DFT results

We ran HSE06 hybrid DFT on AgCrMn3O8 (C2/m, #12) and found that its maximum local spin moment is 2.988 μB.

When VTaO4 (P-4m2, #115) is calculated with DFT (PBEsol), the average volume per atom is 9.8 Å3/atom.

We ran DFT (PBEsol) on TiO2 (Pnma, #62) (applied [100]–[010] shear of +2.25%) and found that its low-frequency dielectric constant is 13.1. Experiment gives unstrained TiO2 (rutile, P42/mnm) a static permittivity of 173 (single crystal, along the principal crystal axis).

We ran DFT (PBEsol) on Hf2Ni3Si4 (Cmce, #64) (biaxially strained by +3% in the (001) plane) and found that its average volume per atom is 13.7 Å3/atom.

We ran DFT (PBEsol) on Cu3Au-type Pt3Pb (lattice fixed to that of Pt3Sn) and found that its C44 is 82.37 GPa, its ν_H is 0.381, its polycrystalline longitudinal sound velocity is 4.155 km/s, its polycrystalline transverse sound velocity is 1.822 km/s and its Debye temperature derived from elastic moduli is 242.7 K.

When W6AlSiC4 (P-6m2, #187) is calculated with PET-MAD-S 1.6 (machine-learned potential), the lowest Γ-point phonon frequency excluding acoustic modes (imaginary reported as negative) is 43.07 cm-1.

When GdPt4In (F-43m) is calculated with DFT (PBEsol), the calculated band-gap energy is 0.00 eV.

We ran DFT (PBEsol) on MgGeNP (P3m1, #156) (-1% uniaxial deformation along [11-20]) and found that its unit cell dimension a is 3.556 Å, its c-axis length is 6.114 Å, its mass per unit volume is 3.543 g cm⁻³, its ⟨d_NN⟩ is 2.014 Å, its shortest P–neighbor distance in the first coordination shell is 2.327 Å and its maximum distance from P to its first-shell neighbors is 2.334 Å.

We ran WC on Al2AsSb (P-4m2, #115) (remark: without LO-TO splitting) and found that its highest-frequency Γ mode without LO–TO splitting is 356 cm-1.

We ran MACE-MPA-0 (machine-learned potential) on rock-salt TiN and found that its isotropic shear modulus μ (Hill approximation) is 163.9 GPa, its E_VRH is 401.4 GPa, its C11 is 542.7 GPa, its C12 is 92.25 GPa, its C44 is 132.3 GPa and its ν_H is 0.224. Measurements on it find a shear modulus of 173 GPa (Brillouin scattering), a Young's modulus of 340 GPa, a C11 of 625 GPa (cubic), a C12 of 165 GPa (cubic), a C44 of 163 GPa (cubic) and a Poisson's ratio of 0.22.

When LaIn2N3 (P-3m1, #164) (ordered, space group P3m1, 17% unlike pairs) is calculated with DFT (PBEsol), the mass per unit volume is 7.948 g cm⁻³, the ⟨d_NN⟩ is 2.413 Å, the unit cell dimension a is 3.453 Å and the c-axis length is 16.62 Å.

We ran rev-vdW-DF2 on CdGeS2 (I4/mcm) (+1.2% biaxial strain in the (001) plane) and found that its average volume per atom is 26.5 Å3/atom.

We ran MACE-MPA-0+D3(BJ) (machine-learned potential) on δ-CsPbI3 and found that its average volume per atom is 44.7 Å3/atom. Experimentally, it has a volume of 44.39 Å³/atom (293 K, diffraction).

We ran DFT (PBEsol) on GaAl2Sb3 (Imm2, #44) (+2.25% strain along [010], no Poisson relaxation) (remark: doubtful) and found that its low-frequency dielectric constant is 16.0.

When K3NbO8 (I-42m) (+2.4% biaxial strain in the (100) plane) is calculated with MACE-MPA-0 (machine-learned potential), the average volume per atom is 16.8 Å3/atom.

We ran DFT (PBE) on Mn2Fe2Ni (Fmm2, #42) and found that its net spin moment is 1.41 μ_B/atom.

We ran MACE-MPA-0 (machine-learned potential) on BaFeCoAs2 (I-4m2, #119) and found that its average volume per atom is 19.8 Å3/atom.

When In3P2As (Cc) (+1% uniaxial strain along [001]) is calculated with GFN1-xTB (tight binding), the E_strained − E_unstrained is 0.502 meV per atom and the σ (uniaxial, tension positive) is 0.607 GPa.

We ran MACE-MPA-0 (machine-learned potential) on GeGa2Te4 (I-4m2) (at 4 GPa) and found that its average volume per atom is 25.9 Å3/atom.

We ran r2SCAN meta-GGA on PtCu5 (Cmmm, #65) and found that its calculated band-gap energy is 0.00 eV.

We ran DFT (PBE) on ScFeAl2O6 (P-3m1) (remark: not the ground state; doubtful: the gap is so narrow that the bands may be inverted) and found that its effective mass of electrons is 2.01 mₑ.

When In2AgCu (P-6m2, #187) is calculated with DFT (PBE), the enthalpy of formation is 0.10 eV per atom.

When RbKNiF5 (Cmcm, #63) is calculated with r2SCAN meta-GGA, the maximum local spin moment is 0.860 μB.

When Ta3NbC4 (Cmmm, #65) is calculated with DFT (PBEsol), the density of states within about 0.2 eV of the Fermi energy is 0.340 states/eV per atom.

We ran HSEsol on AgCrZrSe4 (P2/m, #10) and found that its net spin moment is 0.43 μ_B/atom.

We ran DFT (PBEsol) on In3BAs3Bi (Amm2) and found that its lowest Γ-point phonon frequency excluding acoustic modes (imaginary reported as negative) is 16.76 cm-1.

We ran PBE+D3(BJ) on SnNbSe2Te2 (P3m1, #156) and found that its enthalpy of formation is -0.32 eV per atom.

We ran DFT (PBEsol) on NaPb3 (P4/mmm, #123) (biaxially strained by -0.75% in the (110) plane) and found that its calculated band-gap energy is 0.00 eV. In the lab, unstrained NaPb3 (cubic, Pm-3m) shows a band gap of 0 eV (a metal, no gap).

We ran DFT (PBE) on wurtzite CdS (P6_3mc, #186) (biaxially strained by +2% in the (0001) plane) and found that its E_strained − E_unstrained is 5.896 meV per atom and its average of the two in-plane principal stresses (tension taken as positive) is 1.756 GPa.

When dolomite-type MgCdC2O6 (biaxially strained by -1.5% in the (0001) plane, cell otherwise fixed) is calculated with PET-MAD-S 1.6 (machine-learned potential), the E_strained − E_unstrained is 4.711 meV per atom and the average of the two in-plane principal stresses (tension taken as positive) is -5.083 GPa.

When NbOTe (Cmmm, #65) is calculated with DFT (PBE), the enthalpy of formation is -1.22 eV per atom.

We ran HSE06 hybrid DFT on B20 RuSi (remark: doubtful: the step to a band edge, which was taken from another method's bands, may not hold here) and found that its calculated band-gap energy is 0.59 eV. Measurements on it find a band gap of 0.31 eV (activated resistivity).